Computed values

Nb2CB in R-3m
functional: DFT (LDA)
volume: 11.3 Å³ per atom

trigonal Ga3PAs2 in P3m1
functional: DFT-PBEsol
volume: 21.8 Å³ per atom

monoclinic HfZrNb2O8 in P2/m, +1.6% uniaxial strain along [001]
functional: PET-OMat-S (machine-learned potential)
volume: 10.9 Å³ per atom

HfTiO4 in I-4m2, at 12 GPa
functional: PET-OMAD-S (machine-learned potential)
volume: 11.8 Å³ per atom

trigonal MgZn5O6 in P3m1, +2% biaxial strain in the (0001) plane
functional: rigid-ion Morse (force field)
volume: 11.8 Å³ per atom

tetragonal TiNbRu4Al2 in P4/mmm
functional: DFT-PBEsol
volume: 14.0 Å³ per atom

Na2Pb6BiSbO12 in R-3
functional: SevenNet-l3i5 (machine-learned potential)
volume: 16.2 Å³ per atom

rhombohedral CuInSe2 in R3m, -2% uniaxial strain along [11-20]
functional: PET-OMat-S (machine-learned potential)
volume: 25.1 Å³ per atom
measured: unstrained CuInSe2 (I-42d): volume 24.30 Å³/atom (293 K, diffraction)